First-principles data

compound; symmetry; system; functional; result; expt.
TiO2; P42/nmc; -; GW (G0W0@PBE); calculated smallest valence-to-conduction band gap at the same k-point 3.854 eV; TiO2 (anatase, I41/amd): smallest direct gap 3.5 eV
BiAs₃Se₂Te₄; R3m; -; rev-vdW-DF2; heat of formation -0.09 eV per atom; -
HfPtSe₄; P2/m; ε_biax = +3% in the (100) plane; rev-vdW-DF2; "total energy per atom referenced to zero strain 14.75 meV per atom; average in-plane normal stress (+ tensile, − compressive) 3.241 GPa"; -
Tl₂As₂SnS₆; P3̄; -; DFT-PBE; atomic volume 27.0 Å³/atom; volume 25.17 Å³/atom (diffraction)
Cs2TaBiS6; Fm-3m; -; RPBE; atomic volume 29.8 Å³/atom; -
LiBaP; P-62m; +2.4% biaxial strain in the (0001) plane; r²SCAN+SOC; atomic volume 26.8 Å³/atom; -
NbMoCu₃Al₃; Pm; shear strain of +4.5% between the [100] and [010] directions; DFT-PBE; "D(E) averaged from about 0.4 eV below to about 0.4 eV above E_F 0.559 states/eV per atom; total energy per atom referenced to zero strain 10.27 meV per atom; shear stress component 5.029 GPa"; -
carbon (C); R3̄; -; GW (G0W0@PBE); calculated smallest valence-to-conduction band gap at the same k-point 5.997 eV; C (diamond, Fd-3m): smallest direct gap 7.0 eV (approximate, optical spectrum threshold)
KFeZrF7; Cmcm; -; DFT-r2SCAN; magnetic moment 0.40 μB/atom; -
Ga3AlN4; P3m1; +0.8% uniaxial strain along [0001]; PBEsol+D3; atomic volume 11.2 Å³/atom; -
Fe₇Co₅Ni₂; P2/m; ε_biax = +1% in the (001) plane; DFT-PBEsol; "lattice parameter along the a axis 6.435 Å; lattice parameter b 2.825 Å; lattice parameter c 8.551 Å; crystallographic density D_x 8.616 g/cm^3; average distance from each atom to its closest neighbor 2.414 Å; shortest Co nearest-neighbour distance 2.387 Å"; -
Pd2GeSi; P21; +3% biaxial strain in the (100) plane; PET-OMAD-S (machine-learned potential); atomic volume 15.0 Å³/atom; -
MoFeCu2; Pmmm; on the lattice of MoFePt2; DFT-PBEsol; magnetic moment 0.00 μB/atom; -
monoclinic hafnium dioxide; -; ε_biax = -0.5% in the (100) plane; PBE0; calculated smallest valence-to-conduction band gap at the same k-point 6.351 eV; unstrained HfO2 (monoclinic, P21/c): smallest direct gap 5.61 eV (powder, 300 K, diffuse reflectance)
ZrMoN₂; P3̄m1; ε_biax = -1.5% in the (112̄0) plane; DFT-PBEsol; atomic volume 10.6 Å³/atom; -
InScO₃; P3m1; -; PBE+D3(BJ); lowest Γ-point phonon frequency excluding acoustic modes (imaginary reported as negative) 84.09 1/cm; -
breathing pyrochlore CuInCr₄S₈; -; -; vdW-DF-cx; magnetic moment 0.85 μB/atom; -
CaPtZnGa; R3m; fixed SrPtZnGa cell; DFT-PBE; calculated band gap 0.00 eV; -
gallium(III) nitride (GaN); -; -; B3LYP; calculated smallest valence-to-conduction band gap at the same k-point 3.371 eV; band gap 3.4 eV (wurtzite, at Γ)
Au; Im-3m; -; DFT-PBEsol; "mean Fermi speed 14.01 10⁵ m/s; second-order elastic constant C11 164.9 GPa; second-order elastic constant C12 174.8 GPa; second-order elastic constant C44 71.17 GPa"; -
Cd₂Ge₂N₃Br₃; R3; fixed Cd₂Ge₂N₃Cl₃ cell; DFT-r2SCAN; calculated band gap 0.47 eV; -
ScAl3N4; Pm-3m; -; DFT-r2SCAN; hole eff. mass (directional harmonic avg.) 0.438 m_e; -
Ga₄TeSe₂S; P3m1; -; GW (G0W0@PBE); calculated smallest valence-to-conduction band gap at the same k-point 1.383 eV; -
Ge₂SSe; C2/m; -; MACE-MPA-0 (machine-learned potential); lowest Γ-point phonon frequency excluding acoustic modes (imaginary reported as negative) -68.53 1/cm; -
BaSnZr₂O₆; Pmm2; -; SevenNet-l3i5 (machine-learned potential); bulk modulus B_0 112 GPa; -
NiSe2; Pa-3; -; DFT (LDA); D(E) averaged from about 0.4 eV below to about 0.4 eV above E_F 0.599 states/eV per atom; -
Cu₆Hg₃As₄S₁₂; R3; uniaxially strained by +3% along [0001]; r²SCAN0; calculated smallest valence-to-conduction band gap at the same k-point 2.087 eV; -
Sn₂PtS₄Se₂; -; 2D slab, biaxially strained in plane by -1.6%; DFT-PBEsol; "total energy per atom referenced to zero strain 5.796 meV per atom; average in-plane stress (tensile positive) -1.547 N/m"; -
cubic SrTaO₃; -; -; rev-vdW-DF2; atomic volume 13.1 Å³/atom; -
β-nickel monoaluminide; -; ε_biax = +1.5% in the (001) plane; revPBE; atomic volume 12.5 Å³/atom; unstrained NiAl (Pm-3m): volume 11.96 Å³/atom (diffraction)
SiSn; R3m; -; LAK; calculated band gap 0.00 eV; -
Mg₄ZnO₅; R3̄m; -; rigid-ion Morse (force field); "G_Hill 103.0 GPa; E_VRH 257.8 GPa; second-order elastic constant C11 312.4 GPa; second-order elastic constant C12 104.8 GPa; second-order elastic constant C13 100.0 GPa; second-order elastic constant C33 317.4 GPa"; -